Simulation summary

According to HSE06@PBE, a (110)-oriented surface of zinc-blende Si$_{0.5}$Ge$_{0.5}$ (film thickness: 9.8 Å, termination: H) has a VBM depth below vacuum of 4.83 eV.

At the DFT (PBEsol) level, a neutral V$_\text{Y}$ center in YNi$_{2}$Si$_{2}$ [I4/mmm, #139] (25-atom supercell, elemental reference states) shows a defect formation energy of 5.07 eV.

At the DFT-LDA level, a (010)-oriented surface of GaAl$_{2}$P$_{3}$ [Imm2, #44] (5.8 Å thin film) shows an electron affinity χ of 5.22 eV.

According to r2SCAN+D3(BJ), a (100)-oriented surface of ordered Zr$_{0.5}$Ti$_{0.5}$O$_{2}$ [Pmma, #51] (5.8 Å thin film) has a γ$_{surf}$ of 1.09 J m⁻².

According to PBE+D3(BJ), a sheet of In$_{3}$Se$_{2}$S [Cm, #8] (2-layer slab) (remark: doubtful) has a VBM depth below vacuum of 5.66 eV.

At the r2SCAN meta-GGA level, a (11$\bar{2}$0)-oriented surface of HfVN$_{2}$ [P$\bar{6}$m2, #187] (4.4 Å thin film) shows a γ$_{surf}$ of 2.24 J m⁻².

At the SevenNet-l3i5 (machine-learned potential) level, Fe$_{2}$PtNi [Pmmm, #47] (remark: doubtful: it relaxed to a cell whose proportions differ from the given one's by over 8%; without LO-TO splitting) shows a maximum zone-center phonon frequency (no LO-TO splitting) of 281 cm^-1.

At the DFT (PBE) level, a neutral Li interstitial in ZnO [R3m] (under +1% of biaxial strain in the (111) plane, 32-atom cell, O-rich) shows a defect formation energy of -0.55 eV.

According to DFT (PBEsol), KNiPS$_{4}$ [P4$_{2}$/mnm, #136] has an a-axis length of 8.266 Å and a cell length c of 10.69 Å.

At the DFT (PBE) level, a (11$\bar{2}$0)-oriented surface of RhCo [P$\bar{6}$m2, #187] (6.6 Å thin film) shows a mean density of states in a window of roughly ±0.2 eV centred on E$_{F}$ of 1.317 states/eV per atom, a spin polarization P close to the Fermi level of -41.59 % and a maximum local spin moment of 2.069 μ_B.

According to DFT (PBE), TiSiO$_{4}$ [Cmmm, #65] has a K$_{0}$ of 235 GPa.

At the DFT-LDA level, the (110) surface of 3C-SiC [F-43m] (9.3 Å film, hydrogen-capped) shows a VBM depth below vacuum of 5.23 eV.

According to DFT (PBE), a Co$_\text{Li}$ center in ordered Li$_{0.5}$Na$_{0.5}$AgO [C2/c, #15] (1 in every 4 substituted) has an a-axis length of 11.35 Å, a cell length b of 6.045 Å, a cell length c of 5.836 Å, an average distance from the impurity site to the 4 nearest atoms of 1.987 Å and a ΔV/V (per-atom volumes) of 1.265 %.

According to SCAN, a neutral Mo vacancy in WMoS2Te2 [P3m1] (24-atom cell, from the pure elements) (remark: doubtful: it includes the strain energy of another functional's geometry) has a defect formation energy of 4.07 eV.

At the PBE+D3(BJ) level, a sheet of α-SnO [P4/nmm] (2 layers) shows a mean nearest-neighbour distance of 2.244 Å, a vertical distance between the top and bottom atoms of 7.169 Å and an average interlayer distance d of 4.819 Å.

At the DFT (PBE) level, the (100) surface of RuNiSnSi [Pmn21] (7.4 Å film) shows a work function φ of 4.49 eV.

Experimentally, bulk CdCl2 (R-3m) has a band gap of 6.4 eV (single crystal, near-normal-incidence reflectance). According to PBE0@PBE, a sheet of CdCl2 [R-3m] (3 layers) has a calculated bandgap energy of 5.72 eV.

According to DFT (PBEsol), a (010)-oriented surface of Pb$_{6}$SSe$_{2}$Te$_{3}$ [C2/m, #12] (13.2 Å thin film) has an electron affinity χ of 4.02 eV.

At the r2SCAN meta-GGA level, an Ag$_\text{Cu}$ center (site 1 of 4) in LiCu$_{3}$In$_{2}$ [P$\bar{3}$m1, #164] (x_Ag = 16.7%) shows a mean density of states in a window of roughly ±0.4 eV centred on E$_{F}$ of 0.366 states/eV per atom.

When undoped MgO (Fm-3m) is measured, the band gap is 7.6 eV. According to DFT-LDA, Zn substituting for Mg in MgO [Fm-3m] (1 in 27) has a calculated widest gap in the density of states around E$_{F}$ of 4.441 eV and a calculated occupied-unoccupied gap of 4.441 eV.

According to DFT (PBEsol), a (100) film of RuO$_{2}$ (t ≈ 9 Å, outermost O atoms replaced with Se) has a calculated bandgap energy of 0.00 eV.

At the SCAN level, B2 AuZn [Pm-3m] shows a mean density of states in a window of roughly ±0.4 eV centred on E$_{F}$ of 0.226 states/eV per atom.

According to DFT (PBE), a lead substitutional on lithium (Pb_Li) (site 2 of 2) in Li2CdSiGe2 [#160] (on 1 of 8 sublattice sites) has an a-axis length of 4.460 Å, a cell length c of 21.30 Å, an average distance from the impurity site to the 10 nearest atoms of 3.109 Å and a ΔV/V (per-atom volumes) of 5.518 %.

At the SevenNet-0 (machine-learned potential) level, ordered AlP$_{0.4}$As$_{0.6}$ [R3m, #160] (remark: without LO-TO splitting) shows a maximum zone-center phonon frequency (no LO-TO splitting) of 403 cm^-1.

According to DFT (PBE), HfZrNiP [P2$_{1}$/m, #11] has a volume per atom of 16.6 Å³ per atom.

According to PET-OMat-S (machine-learned potential), Ta2WMoSi8 [Cmm2] (remark: without LO-TO splitting) has a maximum zone-center phonon frequency (no LO-TO splitting) of 392 cm^-1.

At the DFT (PBEsol) level, the (001) surface of epsilon-FeSi [P213] (4.4 Å film) (remark: doubtful) shows a mean nearest-neighbour distance of 2.295 Å, a slab thickness d between the centres of the outermost atoms of 2.921 Å and a minimum nearest-neighbour distance of 2.279 Å.

At the DFT (PBE) level, a neutral V$_\text{Si}$ center (site 2 of 5) in ordered Ge$_{0.5}$Si$_{2.5}$N$_{4}$ [Pm, #6] (28-atom supercell) shows a net spin magnetic moment per cell of 3.999 μ_B and a maximum local spin moment of 0.642 μ_B.

According to SevenNet-0+D3(BJ) (machine-learned potential), a neutral V$_\text{O}$ center (site 3 of 3) in SiO$_{2}$ [I$\bar{4}$m2, #119] (30-atom host supercell, O-rich regime) has a defect formation energy of 5.87 eV.

At the DFT (PBE) level, a (100)-oriented surface of NbWO$_{4}$ [I$\bar{4}$m2, #119] (4.0 Å thin film) shows a γ$_{surf}$ of 0.94 J m⁻².

According to DFT (PBE), ordered Sn$_{0.5}$Si$_{0.5}$O$_{2}$ [C222$_{1}$, #20] has a volume per atom of 17.4 Å³ per atom.

At the DFT-LDA level, In$_{3}$Sb [Pmm2, #25] shows a volume per atom of 25.3 Å³ per atom.